CdHgZnTe₃ [P3m1, #156] / PBEsol / a-axis lattice constant 4.483 Å / c 11.03 Å / crystallographic density Dx 6.586 g/cc / mean nearest-neighbour (NN) spacing 2.718 Å
ordered W₀.₃₇₅Mo₀.₆₂₅N [Cm, #8], +1.5% uniaxial strain along [001], other dimensions held / PBE / mean nearest-neighbour (NN) spacing 2.170 Å / smallest first-neighbour distance of molybdenum 2.150 Å / maximum distance from Mo to its first-shell neighbors 2.292 Å
BeHg₃Zn₂Te₆ [Cm, #8] / PBEsol (remark: doubtful: the gap is so narrow that the bands may be inverted) / hole eff. mass (directional harmonic avg.) 0.067 m_0
ordered Hg₀.₅Zn₀.₅Te [P3m1, #156], on the lattice of CdZnTe2 / TPSS (remark: doubtful: so small a gap may close between the k-points) / computed Eg 0.10 eV
TiGeO₄ [Cmmm, #65] / PBEsol / softest optical mode frequency at q = 0 (negative if unstable) 111.1 cm⁻¹
InBNP [P3m1, #156] / PET-MAD-S 1.6+D3(BJ) (machine-learned potential) / softest optical mode frequency at q = 0 (negative if unstable) 133.8 cm⁻¹
diamond-cubic Ge [Fd-3m] / AM05 / N(E) within ~0.2 eV of EF 0.018 states/eV per atom
TaNbS₅ [P2₁/m, #11] / r2SCAN+rVV10 / computed Eg 1.17 eV
TiSnS4, sheet / PBE / IP 6.42 eV
PTeAsSe₂, sheet / LAK (remark: doubtful) / E_vac − E_CBM 4.53 eV
Ge5C3 [P-43m], +1% uniaxial strain along [001] / PET-OMat-S (machine-learned potential) / volume 14.8 Å3/atom
MnSe [P6₃/mmc, #194], at 4 GPa / r²SCAN (remark: not the ground state; doubtful: it relaxed to a cell whose proportions differ from the given one's by over 8%) / net magnetization 2.48 μ_B/atom
HfVN₂ [Pmmn, #59] / r²SCAN / bulk modulus B0 292 GPa
Al3B3N5P [P3m1] / HSE06 (remark: doubtful: the cell's symmetry or starting geometry may have kept it from a lower structure) / computed Eg 1.62 eV
ordered In₀.₄Ga₀.₆As [R3m, #160], +1% biaxial strain in the (0001) plane / PET-MAD-S 1.6 (machine-learned potential) / energy difference ΔE with respect to the unstrained lattice 1.796 meV per atom / avg. in-plane stress (+ = tension) 1.182 GPa
half-Heusler ZrNiSn [F-43m], +2% biaxial strain in the (001) plane / LDA / volume 18.6 Å3/atom; vs experimental value: unstrained ZrNiSn (F-43m): volume = 19.04 Å³/atom (diffraction)
MoSi₂C₃ [Imm2, #44], -2.25% uniaxial strain along [100] / LDA / N(E) within ~0.2 eV of EF 0.387 states/eV per atom
Ni, spins alternating (001) planes / PBE (remark: doubtful) / N(E) within ~0.4 eV of EF 2.095 states/eV per atom
ScTlMo2O8 [P-3m1], -1.2% uniaxial strain along [0001] / PBEsol / volume 17.7 Å3/atom
Sr₂NBr [R-3m, #166] / SevenNet-0 (machine-learned potential) / E_f -1.36 eV atom⁻¹
CdAl₂HfO₆ [P-3m1, #164], +1.5% biaxial strain in the (0001) plane / PBEsol / volume 11.4 Å3/atom
HfGeO₄ [R-3m, #166] / MACE-MPA-0 (machine-learned potential) / bulk modulus B0 219 GPa; vs experimental value: HfGeO4 (I41/a): bulk modulus = 242 GPa (high-pressure angle-dispersive powder X-ray diffraction)
AlN, +3% uniaxial strain along [11-20] / revPBE+D3(BJ) / volume 10.4 Å3/atom; vs experimental value: unstrained AlN (P63mc): volume = 10.43 Å³/atom (diffraction)
Ba₂SrTi₃O₉ [Cmmm, #65], +1% biaxial strain in the (001) plane / rigid-ion Morse (force field) / volume 12.7 Å3/atom